potassium molybdenum oxide (K2MoO4) (Fd-3m, #227) by DFT (PBE) => direction-averaged hole mass mh (harmonic mean) 3.073 m_0
Ge2SiN4 (Pm), +2.4% shear strain between [001] and [010] by HSE06@PBE => calculated VBM–CBM gap 4.39 eV
NaH2AlCO5 (Imma, #74), -1% uniaxial strain along [001] by DFT (PBEsol) => unit cell dimension a 5.597 Å, b 6.789 Å, lattice constant c 10.17 Å, density ρ 2.476 g/cm³, average nearest-neighbour interatomic distance 1.339 Å, shortest Na–neighbor distance in the first coordination shell 2.336 Å [expt.: NaH2AlCO5 (Imma): a = 5.585, b = 6.759, c = 10.425 Å (diffraction, on the paper's own axes); unstrained NaH2AlCO5 (dawsonite, Imma): density 2.44 g/cm³ (specific gravity)]
SeTeW (P-6m2, #187), +1% biaxial strain in the (0001) plane by PBE+D3(BJ) (remark: doubtful) => electron effective mass 0.45 m_0
Bi2GeTe4, nanosheet by DFT (PBEsol) (remark: doubtful) => electron affinity χ 4.80 eV
Fe-Co-Mn compound Fe5Co4Mn (P4/mmm, #123) by DFT (PBEsol) => formation energy 0.01 eV per atom
Ta4WN4Cl4 (P3m1) by rev-vdW-DF2 => volume 17.3 Å3/atom
yttrium gallium nitride (Y7GaN8) (P3m1, #156), on the lattice of In7GaN8 by DFT (PBE) => calculated minimum direct band gap 2.153 eV